Crystal  Symmetry  Theory  Volume [Å³ per atom]  experiment
Pt3Ag  R-3m  DFT (r2SCAN)  15.7  Pt3Ag (Pm-3m): volume = 14.83 Å³/atom (diffraction)
SrLiTeF  P4/nmm  DFT (r2SCAN)  22.1  -